Calculated properties

Cl6PbSr2 (space group P42/mnm) by r2SCAN+rVV10 => formation energy -2.36 eV per atom
Pt9ScSn2 (space group P4/mmm) by r2SCAN => calculated band gap with spin-orbit coupling 0.00 eV
RbTl2MnBr6 (space group P1) by r2SCAN+U+rVV10 shifted to the HSE06 gap => refractive index at 589 nm (at 10° from a) 1.89, refractive index at 589 nm (nearly perpendicular to the ac plane) 1.97, refractive index at 589 nm (nearly perpendicular to the ab plane) 2.25
LaNiNpO6 (space group P-31c) by r2SCAN+U => electrons per atom (filled shells, Np 6d) 1.7, band centre from the valence band top (filled shells, Np 6d) -3.90 eV, electrons per atom (filled shells, Np 5f) 3.5, band centre from the valence band top (filled shells, Np 5f) -2.32 eV, electrons per atom (filled shells, O 2p) 4.6, band centre from the valence band top (filled shells, O 2p) -2.50 eV
Ga6Al5 (space group C2/m) by r2SCAN => plasma frequency 8.10 eV, rms Fermi velocity 11.2 ×10⁵ m/s, resistivity times mean free path 8.89 ×10⁻¹⁶ Ω m², lowest plasma frequency 6.78 eV, highest plasma frequency 8.94 eV, resistivity times mean free path along best axis 7.54 ×10⁻¹⁶ Ω m²
tantalum nickel sulfide (space group Cmcm) by HSE06 => calculated least direct gap 0.43 eV, calculated band gap with spin-orbit coupling 0.44 eV, calculated least direct gap with spin-orbit coupling 0.44 eV [observed: optical gap = 0.27 eV (for direct transitions, at an unstated temperature, by infrared spectroscopy, on a single crystal)]
K3MnTe6Zr2 (space group C2/m) by r2SCAN+rVV10 => sizes of spin moments (with spin-orbit coupling, Mn) 4.49 μB, sizes of spin moments (with spin-orbit coupling, Zr) 0.28 μB
InIrSe3 (space group R-3) by r2SCAN+rVV10 => bulk modulus 55 GPa
SnIrSe4 (space group C2/m) by r2SCAN+rVV10 => states at Fermi level with spin-orbit coupling 0.59 per eV per atom
BiCdClS2 (space group Pnma) by r2SCAN => energy above hull 0.0 meV/atom, cohesive energy 2.92 eV/atom, density 5.78 g/cm³, formation energy with spin-orbit coupling -0.747 eV/atom
CdMgO2 (space group Pmmn) by r2SCAN => electrons per atom (filled shells, Cd 4d) 9.9, band centre from the valence band top (filled shells, Cd 4d) -6.86 eV, electrons per atom (filled shells, O 2p) 5.4, band centre from the valence band top (filled shells, O 2p) -2.17 eV
Br4O2PuRb2 (space group C2/m) by r2SCAN+rVV10 => net magnetic moment 0.22 μB per atom